First-principles data

1. C$_{18}$H$_{14}$O$_2$S$_2$ (space group P$\bar{1}$, triclinic), at 2 GPa: r2SCAN+D3(BJ) V/N 9.1 A^3/atom; vs experiment: C18H14O2S2 (P-1) at ambient pressure: volume = 10.94 Å³/atom (293 K, diffraction)
2. GaAlZn$_2$Y (space group Pmm2, orthorhombic): PBEsol density of electronic states g(E) within roughly 0.4 eV on either side of the Fermi level 0.242 states/eV per atom, ΔE relative to the Pma2 configuration -2.262 meV atom⁻¹
3. CdAg$_2$GeSe$_3$Te (space group Cm, monoclinic): rSCAN calculated E$_g$^dir 0.147 eV
4. MgZrCoIn (space group F-43m): PBEsol (remark: without LO-TO splitting) maximum zone-center phonon frequency (no LO-TO splitting) 316 cm⁻¹
5. Rb$_2$TeCl$_4$Br$_2$ (space group I4/mmm, tetragonal): SCAN conduction-band effective mass 0.50 m0
6. CdNi$_5$P (space group P4/mmm, tetragonal), on the lattice of Ni5InP: PBEsol bulk modulus 185 GPa
7. InGaTa2O8 (space group Cm): N12 (remark: doubtful: it includes the strain energy of another functional's geometry) formation enthalpy -2.37 eV atom⁻¹
8. cubic antiperovskite SnCa$_3$O: LDA V/N 20.9 A^3/atom; vs experiment: volume = 22.59 Å³/atom (diffraction)
9. Ag$_5$LaSe$_4$ (space group C2/m, monoclinic), -1.6% biaxial strain in the (100) plane: SG4 strain energy per atom 2.065 meV atom⁻¹, mean in-plane stress σ$_∥$ (positive = tensile) -0.959 GPa
10. NbCsRb$_2$O$_4$ (space group Ama2, orthorhombic): vdW-DF2 (remark: doubtful: it includes the strain energy of another functional's geometry) ΔE relative to the I$\bar{4}$2m configuration 25.31 meV atom⁻¹
11. InBNP (space group C2/m, monoclinic): r2SCAN+rVV10 mean In-site bond distance (CN = 2) 2.114 Å
12. AlB$_4$NP$_4$ (space group R3m, rhombohedral), at 5 GPa: r2SCAN (remark: doubtful: the k-mesh, or the interpolation on it, may be too coarse) a-axis length 3.152 Å, c 40.40 Å
13. AlKO$_2$ (space group Pbca, orthorhombic): HSE06 calculated E$_g$^dir 5.869 eV
14. Cd$_3$Sn$_2$S$_3$Se$_2$ (space group R3m, rhombohedral): PBEsol V/N 29.0 A^3/atom
15. Ti$_2$S$_3$Se (space group P3m1, trigonal): r2SCAN+rVV10 density of electronic states g(E) within roughly 0.2 eV on either side of the Fermi level 0.388 states/eV per atom
16. PtRh$_5$Co$_2$ (space group I4/mmm, tetragonal): PBEsol density of electronic states g(E) within roughly 0.2 eV on either side of the Fermi level 1.301 states/eV per atom, spin polarization around the Fermi energy -14.73 %, largest single-site spin moment (m$_{max}$) 1.859 μ_B, magnetocrystalline anisotropy energy (MAE, easy axis positive) -0.055 meV atom⁻¹, MAE per unit volume (positive for easy-axis anisotropy) -0.679 MJ/m³, μ$_{orb}$ of the most magnetic element 0.072 μ_B
17. NiPdCoSi$_6$ (space group P3m1, trigonal): OFR2 density of electronic states g(E) within roughly 0.2 eV on either side of the Fermi level 0.192 states/eV per atom
18. NiFe$_3$ (space group P2/m, monoclinic): PBEsol+DMFT maximum PM-phase persistent d-shell moment 1.893 μ_B, largest instantaneous d-shell magnetic moment 2.402 μ_B
19. C2H4O2SSe (space group Pc), at 3 GPa: HSE06+D3(BJ) calculated E$_g$^dir 4.342 eV, m$_h$* (harmonic average over directions) 1.225 m0
20. BiMnO$_4$ (space group I4$_1$/amd, tetragonal), spins up-down-up-down: r2SCAN largest single-site spin moment (m$_{max}$) 1.723 μ_B, ΔE vs. the calculation with initially parallel spins 3.544 meV per Mn atom
21. V$_2$Zn$_3$O$_8$ (space group R$\bar{3}$m, rhombohedral), -2% biaxial strain in the (0001) plane: PBEsol V/N 10.7 A^3/atom
22. Al2CuCoIr2Ti2 (space group P-4m2), uud spin arrangement: HSE06 density of electronic states g(E) within roughly 0.4 eV on either side of the Fermi level 0.404 states/eV per atom, spin polarization around the Fermi energy 9.27 %, largest single-site spin moment (m$_{max}$) 1.726 μ_B
23. Ba2CoAgN2 (space group Pmmm): PET-OMat-S (machine-learned potential) bulk modulus 72 GPa
24. Ti$_2$Sr$_2$O$_5$ (space group Pmmm, orthorhombic): PBEsol V/N 13.1 A^3/atom